## Na2La2SbCl5 (#139)
vdW-DF-C09 results
mean atomic volume: 32.5 Å³/atom

## Y3Ru2In (#123), -1% strain applied along the [100] axis
HSEsol results
mean atomic volume: 21.1 Å³/atom

## RhC6N6H3 (P-31m), -2.4% biaxial strain in the (0001) plane
HSE06 results
mean atomic volume: 13.5 Å³/atom

## TiIrGe (P-6m2)
r2SCAN results
mean atomic volume: 15.0 Å³/atom

## Cu4Si (#87), -1% strain applied along the [110] axis
PBEsol results
mean atomic volume: 11.4 Å³/atom

## MgCdSeTe (#160), (10-10) plane strained biaxially by +2%
PBEsol results
mean atomic volume: 30.8 Å³/atom

## Al8PAs3Sb4 (#5)
PBEsol results
mean atomic volume: 25.5 Å³/atom

## PdPtLiZn (#139)
r2SCAN results
mean atomic volume: 13.4 Å³/atom

## Mn2Fe3Ni3 (R-3m)
r2SCAN results
remark: doubtful
mean atomic volume: 12.0 Å³/atom

## NaLi2Rh3S6 (#148), +1.6% strain applied along the [0001] axis
SevenNet-l3i5 (machine-learned potential) results
mean atomic volume: 17.0 Å³/atom

## P9Se4S2 (P-1)
PBEsol results
mean atomic volume: 20.6 Å³/atom

## V2NiRh (Cmcm), +3% uniaxial strain along [100]
r2SCAN results
mean atomic volume: 12.7 Å³/atom

## Sn7Se5Te2 (#166)
r2SCAN results
mean atomic volume: 28.6 Å³/atom

## C16H4F6P2Te2 (#2)
HSE06+D3(BJ) results
mean atomic volume: 13.3 Å³/atom

## Hf4GaGeB2 (#187)
r2SCAN results
mean atomic volume: 17.3 Å³/atom

## Pd9NiAg2 (#123)
PBEsol results
mean atomic volume: 14.5 Å³/atom

## Sc2CoSn (#123)
PBEsol results
mean atomic volume: 18.3 Å³/atom

## Ru2Co3Ni (#6)
PET-OMat-S (machine-learned potential) results
mean atomic volume: 11.9 Å³/atom

## Ti4NbW3Cu4 (Pmm2)
PBEsol results
mean atomic volume: 14.5 Å³/atom

## Rb2FeF5 (#123)
PET-OMat-S (machine-learned potential) results
mean atomic volume: 20.3 Å³/atom
experiment: Rb2FeF5 (Pnma): volume 16.48 Å³/atom (diffraction)

## In6WO12 (#148), (11-20) plane strained biaxially by -1.5%
PBEsol results
mean atomic volume: 12.2 Å³/atom
experiment: unstrained In6WO12 (R-3): volume 12.19 Å³/atom (diffraction)

## In3B3As4Sb2 (#156)
PBEsol results
mean atomic volume: 22.0 Å³/atom

## MgSc2Rh (#123)
r2SCAN results
mean atomic volume: 20.1 Å³/atom

## CoPtPdNi (#10)
MACE-MPA-0 (machine-learned potential) results
mean atomic volume: 13.6 Å³/atom

## SrGaTaS5 (#15)
MACE-MPA-0 (machine-learned potential) results
mean atomic volume: 23.8 Å³/atom

## MgAuBi (#194)
SCAN results
mean atomic volume: 22.3 Å³/atom

## CrFe2Pd (#225)
PET-OMat-S (machine-learned potential) results
remark: not the ground state
mean atomic volume: 13.1 Å³/atom

## Fe3Pd5 (#123), -1.6% strain applied along the [100] axis
PET-OMat-S (machine-learned potential) results
mean atomic volume: 14.0 Å³/atom

## Cr5B3 (#140), (001) plane strained biaxially by +0.75%
r2SCAN results
mean atomic volume: 9.1 Å³/atom
experiment: unstrained Cr5B3 (I4/mcm): volume 9.91 Å³/atom (diffraction)

## CoPdS2 (#187)
LDA results
mean atomic volume: 14.4 Å³/atom

## SrAg2Se2 (C2/c)
SevenNet-l3i5 (machine-learned potential) results
mean atomic volume: 25.9 Å³/atom

## C22H12S2 (P21), at 2 GPa
r2SCAN+D4 results
mean atomic volume: 9.2 Å³/atom
experiment: C22H12S2 (P21) at ambient pressure: volume 10.66 Å³/atom (293 K, diffraction)